Calculated properties

| Compound | Space group | Method | Average volume per atom [Å3/atom] | observed |
|---|---|---|---|---|
| tetraindium tritelluride | Pnnm | DFT-PBEsol | 31 | volume 31.62 Å³/atom (diffraction) |
| Cd4As2I3 | Pa-3 | BEEF-vdW | 34 | volume 30.46 Å³/atom (diffraction) |
| Nd3Ga3Ge2O10S3 | P-62c | MS2 | 15 | - |
| cubic Heusler Ni2MnGa | - | DFT-HSE06 | 13 | - |
| Ca3Cr2Si3O12 | Ia-3d | r2SCAN+rVV10 | 11 | volume 10.79 Å³/atom (diffraction) |
| monoclinic arsenic tritelluride | - | revPBE+D3 | 26 | volume 28.25 Å³/atom (diffraction) |
| KAl3(SO4)2(OH)6 | R-3m | r2SCANh | 9 | volume 9.42 Å³/atom (diffraction) |
| hcp Ru | P63/mmc | LAK | 14 | volume 13.55 Å³/atom (diffraction) |
| KIn(TeO3)2 | Pnma | optB86b-vdW | 16 | volume 16.01 Å³/atom (298 K, diffraction) |
| ferric selenite | P63/m | revTPSS | 15 | volume 14.04 Å³/atom (293 K, diffraction) |
| antifluorite sodium telluride | - | revPBE+D3 | 30 | volume 32.60 Å³/atom (diffraction) |
| lead sesquioxide | P21/c | SCAN | 16 | volume 15.28 Å³/atom (diffraction) |
| gamma-cuprous bromide | - | DFT-PBEsol | 22 | volume 23.03 Å³/atom (diffraction) |
| hcp titanium | - | r2SCAN+D3 | 17 | volume 17.64 Å³/atom (diffraction) |
| Ga4SnS7 | Pc | OFR2 | 23 | volume 22.91 Å³/atom (293 K, diffraction) |
| indium(III) arsenide | - | MS2 | 28 | volume 27.79 Å³/atom (diffraction) |
| cesium manganese tribromide | P63/mmc | vdW-DF3-opt2 | 31 | volume 32.76 Å³/atom (diffraction) |
| BaDy2CuO5 | Pnma | DFT (LDA) | 13 | volume 13.73 Å³/atom (diffraction) |
| CaCl2-type calcium bromide | - | DFT-PBEsol | 32 | volume 32.74 Å³/atom (diffraction) |
| PrRu4P12 | Im-3 | r2SCAN, at 300 K with vibrations | 16 | - |
| anglesite (lead(II) sulfate) | Pnma | r2SCAN+D3 | 13 | - |
| orthorhombic SiSe2 | Ibam | PBE0 | 36 | volume 28.25 Å³/atom (diffraction) |
| orthorhombic cadmium orthostannate | - | DFT (LDA) | 12 | volume 12.51 Å³/atom (diffraction) |
| phosphoric acid | P21/c | HSE06+D3 | 10 | volume 10.04 Å³/atom (295 K, diffraction) |